With r²SCAN0, we obtain for L12 FePt₃ in Pm3̄m a formation energy per atom of -0.53 eV per atom. Experiment gives FePt3 (Pm-3m) a formation enthalpy of -82.6 kJ/mol.

Calculations on RbCaVBr6 in P312 with r²SCAN+SOC yield a magnetocrystalline anisotropy energy per unit volume of -0.18 MJ/m³ and a magnetocrystalline anisotropy energy of -0.37 meV per magnetic atom.